{"formula": "rhombohedral Sn3GeO8", "sg": "R-3", "xc": "PBEsol", "remark": "without LO-TO splitting", "highest Γ-point phonon frequency [cm-1]": 642}
{"formula": "Hf2Zr3S10", "case": "2D sheet, biaxial in-plane strain ε = +2.4%", "xc": "PBE", "remark": "without LO-TO splitting", "highest Γ-point phonon frequency [cm-1]": 318}
{"formula": "trigonal SrBi2O6", "sg": "P-31m", "xc": "MACE-MPA-0 (machine-learned potential)", "remark": "without LO-TO splitting", "highest Γ-point phonon frequency [cm-1]": 578}
{"formula": "trigonal Ga4TeSe3", "sg": "P3m1", "case": "[0001] axis strained by +1%, remaining dimensions unchanged", "xc": "SevenNet-0+D3(BJ) (machine-learned potential)", "remark": "without LO-TO splitting", "highest Γ-point phonon frequency [cm-1]": 281}
{"formula": "tetragonal Ba2TiTaO6", "sg": "P4/mmm", "xc": "SevenNet-l3i5 (machine-learned potential)", "remark": "without LO-TO splitting", "highest Γ-point phonon frequency [cm-1]": 552}
{"formula": "BaMgMoWO8", "sg": "I-4", "xc": "PET-OMAD-S (machine-learned potential)", "remark": "without LO-TO splitting", "highest Γ-point phonon frequency [cm-1]": 879}
{"formula": "NaCl-type chromium monocarbide", "xc": "SCAN", "remark": "without LO-TO splitting", "highest Γ-point phonon frequency [cm-1]": 466}
{"formula": "WZ aluminium arsenide", "case": "under biaxial strain of +3% in the (0001) plane", "xc": "SCAN", "remark": "without LO-TO splitting", "highest Γ-point phonon frequency [cm-1]": 353, "expt.": "unstrained AlAs (zinc blende, F-43m): highest zone-centre phonon = 363 cm⁻¹ (Raman)"}
{"formula": "orthorhombic magnesium aluminium oxide", "sg": "Imma", "case": "under biaxial strain of +2.4% in the (010) plane", "xc": "r2SCAN+D4", "remark": "without LO-TO splitting", "highest Γ-point phonon frequency [cm-1]": 755, "expt.": "unstrained MgAl2O4 (cubic spinel, Fd-3m): highest zone-centre phonon = 768 cm⁻¹ (single crystal, confocal Raman)"}
{"formula": "tetragonal Au2ZnSnS4", "sg": "I-42m", "xc": "PET-MAD-S 1.6 (machine-learned potential)", "remark": "without LO-TO splitting", "highest Γ-point phonon frequency [cm-1]": 309}
{"formula": "tetragonal zirconium orthogermanate", "sg": "I-4m2", "xc": "PBE", "remark": "without LO-TO splitting", "highest Γ-point phonon frequency [cm-1]": 686, "expt.": "ZrGeO4 (I41/a): highest zone-centre phonon = 802 cm⁻¹ (powder, Raman spectroscopy)"}
{"formula": "orthorhombic TiTaN", "sg": "Cmmm", "xc": "PET-OMat-S (machine-learned potential)", "remark": "without LO-TO splitting", "highest Γ-point phonon frequency [cm-1]": 685}
{"formula": "D019 Ti3Ga", "sg": "P6_3/mmc", "xc": "PET-MAD-S 1.6+D3(BJ) (machine-learned potential)", "remark": "without LO-TO splitting", "highest Γ-point phonon frequency [cm-1]": 294}
{"formula": "cubic barium metatitanate", "case": "uniaxial strain ε = -2.4% along [110]", "xc": "r2SCAN", "remark": "without LO-TO splitting", "highest Γ-point phonon frequency [cm-1]": 495, "expt.": "unstrained BaTiO3 (P4mm): highest zone-centre phonon = 515 cm⁻¹ (single crystal, Raman)"}
{"formula": "trigonal Zn2Hg4S3Te3", "sg": "P3m1", "xc": "Stillinger-Weber (force field)", "remark": "without LO-TO splitting", "highest Γ-point phonon frequency [cm-1]": 431}
{"formula": "cubic YTiO3", "sg": "Pm-3m", "xc": "PET-OMat-S (machine-learned potential)", "remark": "without LO-TO splitting", "highest Γ-point phonon frequency [cm-1]": 677, "expt.": "YTiO3 (Pnma): highest zone-centre phonon = 650 cm⁻¹ (single crystal, 80 K, polarized Raman scattering)"}
{"formula": "orthorhombic K5PS4Cl2", "sg": "Amm2", "xc": "PET-OMAD-S (machine-learned potential)", "remark": "without LO-TO splitting", "highest Γ-point phonon frequency [cm-1]": 534}
{"formula": "rock-salt LuBi", "sg": "Fm-3m", "xc": "r2SCAN", "remark": "without LO-TO splitting", "highest Γ-point phonon frequency [cm-1]": 118}
{"formula": "trigonal zirconium(IV) telluride", "sg": "P-3m1", "case": "constrained to the RhTe2 lattice", "xc": "vdW-DF", "remark": "doubtful: it relaxed to a cell whose proportions differ from the given one's by over 8%; without LO-TO splitting", "highest Γ-point phonon frequency [cm-1]": 231}
{"formula": "rhombohedral PbZn3Se2Te2", "sg": "R3m", "xc": "PET-OMat-S (machine-learned potential)", "remark": "without LO-TO splitting", "highest Γ-point phonon frequency [cm-1]": 219}
{"formula": "NbW2O8", "sg": "Cmmm", "xc": "CHGNet 0.3.0 (machine-learned potential)", "remark": "without LO-TO splitting", "highest Γ-point phonon frequency [cm-1]": 841}
{"formula": "t-tellurium", "case": "under biaxial strain of +0.75% in the (11-20) plane", "xc": "PBE+D3(BJ)", "remark": "without LO-TO splitting", "highest Γ-point phonon frequency [cm-1]": 126, "expt.": "unstrained Te (P3221): highest zone-centre phonon = 142 cm⁻¹ (Raman)"}
{"formula": "rhombohedral Ga3ScO6", "sg": "R3", "xc": "MACE-MPA-0 (machine-learned potential)", "remark": "without LO-TO splitting", "highest Γ-point phonon frequency [cm-1]": 637}
{"formula": "tetragonal Al2PAs", "sg": "P-4m2", "case": "shear strain of +4.5% between the [001] and [110] directions", "xc": "PBE", "remark": "without LO-TO splitting", "highest Γ-point phonon frequency [cm-1]": 431}